{"formula": "tetragonal NaAuB₂Te₄", "sg": "#97", "xc": "PET-OMat-S (machine-learned potential)", "volume [Å³/atom]": 23.5}
{"formula": "CuAu-ordered InGaSb₂", "case": "uniaxial [100] strain of -1.2%", "xc": "GGA-PBE", "volume [Å³/atom]": 33.5}
{"formula": "TiSiO4", "sg": "Cmmm", "xc": "r²SCAN", "hole mass (harmonic mean over directions) [m_e]": 1.865}
{"formula": "α-Cr₂O₃", "xc": "LDA", "largest spin moment on one atom [μB]": 2.696, "observed": "ordered moment 2.8 μB (corundum, for Cr, neutron diffraction)"}
{"formula": "tetragonal LuCoGa₅", "sg": "#123", "case": "uniaxial [001] strain of -3%", "xc": "LDA", "volume [Å³/atom]": 15.3}
{"formula": "trigonal Ge₂Sc₂Te₅", "sg": "#164", "case": "+2.4% (0001) biaxial strain", "xc": "rVV10", "lowest optical phonon at the zone centre (negative if imaginary) [cm⁻¹]": -56.42}
{"formula": "B3 AlP", "case": "uniaxial [110] strain of -0.8%", "xc": "PET-OMAD-S (machine-learned potential)", "volume [Å³/atom]": 20.4}
{"formula": "cubic RbGeI₃", "case": "1 GPa", "xc": "LDA", "volume [Å³/atom]": 36.7, "observed": "RbGeI3 (Pm-3m) at ambient pressure: volume 43.07 Å³/atom (diffraction)"}
{"formula": "rhombohedral TaV₆N₇", "sg": "#148", "xc": "r²SCAN", "volume [Å³/atom]": 9.0}
{"formula": "orthorhombic Rb₂NiTe₂", "sg": "#71", "case": "uniaxial [010] strain of -1%", "xc": "GGA-PBE", "volume [Å³/atom]": 34.7}
{"formula": "SrCoOSe", "sg": "Cmcm", "case": "on the lattice of BaCoOSe", "xc": "GGA-PBEsol", "mean distance to the nearest neighbour [Å]": 2.271, "mean distance from the Sr site to its 10 nearest neighbours [Å]": 3.098}
{"formula": "Sn3GeO8", "sg": "Immm", "case": "+0.5% biaxial strain in the (100) plane", "xc": "r²SCAN", "lattice constant a [Å]": 6.233, "lattice constant b [Å]": 6.653, "lattice constant c [Å]": 6.666, "density [g/cm³]": 6.689, "mean distance to the nearest neighbour [Å]": 1.969, "shortest distance from Ge to its first shell of neighbours [Å]": 1.913}
{"formula": "wurtzite InP", "sg": "P63mc", "case": "-1% uniaxial strain along [0001]", "xc": "r2SCAN+D4", "lowest optical phonon at the zone centre (negative if imaginary) [cm⁻¹]": 52.11}
{"formula": "tetragonal PbCuO₂", "sg": "#123", "xc": "GGA-PBE", "remark": "without LO-TO splitting", "top optical phonon [cm-1]": 454}
{"formula": "In4SbAs2P", "sg": "P-42m", "xc": "PET-OMat-S (machine-learned potential)", "remark": "without LO-TO splitting", "top optical phonon [cm-1]": 267}
{"formula": "monoclinic WO₃", "sg": "#14", "xc": "GGA-PBEsol", "energy of formation [eV/atom]": -2.20, "observed": "WO3 (monoclinic, P21/c): formation enthalpy -842.7 kJ/mol (298 K)"}
{"formula": "trigonal SnO₂", "sg": "#154", "xc": "GGA-PBE", "bulk modulus [GPa]": 16, "observed": "SnO2 (P42/mnm): bulk modulus 212.3 GPa (adiabatic)"}
{"formula": "rhombohedral InGaSe₂", "sg": "#160", "case": "+4.5% strain along the [1-100] axis, no transverse cell relaxation", "xc": "r2SCAN+D3(BJ)", "lowest optical phonon at the zone centre (negative if imaginary) [cm⁻¹]": 46.74}
{"formula": "trigonal K₂GeF₆", "sg": "#164", "case": "uniaxial [0001] strain of -1.5%", "xc": "GGA-PBEsol", "remark": "doubtful", "hole mass (harmonic mean over directions) [m_e]": 6.168}
{"formula": "orthorhombic InAlPBi", "sg": "#25", "xc": "revPBE+D3(BJ)", "volume [Å³/atom]": 27.9}
{"formula": "Sr2ZrPbO6", "sg": "P4/m", "xc": "vdW-DF-C09", "hole mass (harmonic mean over directions) [m_e]": 1.166}
{"formula": "trigonal YCu₂GaO₄", "sg": "#164", "xc": "mBJ", "hole mass (harmonic mean over directions) [m_e]": 4.902}
{"formula": "rhombohedral VAlO₃", "sg": "#161", "case": "magnetic ordering: ferromagnetic", "xc": "GGA-PBE", "remark": "doubtful", "density of states within about 0.4 eV of the Fermi level [states/eV per atom]": 0.546, "spin polarisation near the Fermi level [%]": 100}
{"formula": "monoclinic TaPtSe₄", "sg": "#10", "xc": "PET-OMat-S (machine-learned potential)", "remark": "doubtful: it includes the strain energy of another functional's geometry", "energy of formation [eV/atom]": -0.46}
{"formula": "tetragonal KLiH₂S₂", "sg": "#115", "case": "16 GPa", "xc": "PBE+D3(BJ)", "mean electron mass [m_e]": 0.26}
{"formula": "tetragonal In₂PAs", "sg": "#115", "xc": "r2SCAN+D3(BJ)", "bulk modulus [GPa]": 66}
{"formula": "cubic RbSnBr₃", "sg": "#221", "xc": "LDA", "shear modulus (Hill average) [GPa]": 9.45, "Young's modulus (Hill average) [GPa]": 25.09, "elastic constant C11 [GPa]": 59.30, "elastic constant C12 [GPa]": 6.68, "elastic constant C44 [GPa]": 3.96}
{"formula": "rock-salt PbSe", "sg": "Fm-3m", "xc": "GGA-PBE", "bulk modulus [GPa]": 48, "observed": "bulk modulus 47.9 GPa (rock salt, 298 K, high-pressure neutron powder diffraction)"}
{"formula": "orthorhombic Ta₂O₅", "sg": "#25", "case": "+1.6% (001) biaxial strain", "xc": "SevenNet-l3i5 (machine-learned potential)", "remark": "doubtful", "energy relative to the unstrained cell [meV/atom]": 9.041, "mean in-plane stress, positive in tension [GPa]": 6.883}
{"formula": "tetragonal VSi₂", "sg": "#139", "xc": "GGA-PBEsol", "lowest optical phonon at the zone centre (negative if imaginary) [cm⁻¹]": 307.0}
{"formula": "W2MoSi6", "sg": "C2/m", "case": "+0.75% uniaxial strain along [100]", "xc": "GGA-PBEsol", "density of states within about 0.2 eV of the Fermi level [states/eV per atom]": 0.090, "energy relative to the unstrained cell [meV/atom]": 1.134, "uniaxial stress, positive in tension [GPa]": 3.690}
{"formula": "rhombohedral CuCdZn₄O₆", "sg": "#146", "xc": "CHGNet 0.3.0 (machine-learned potential)", "bulk modulus [GPa]": 106}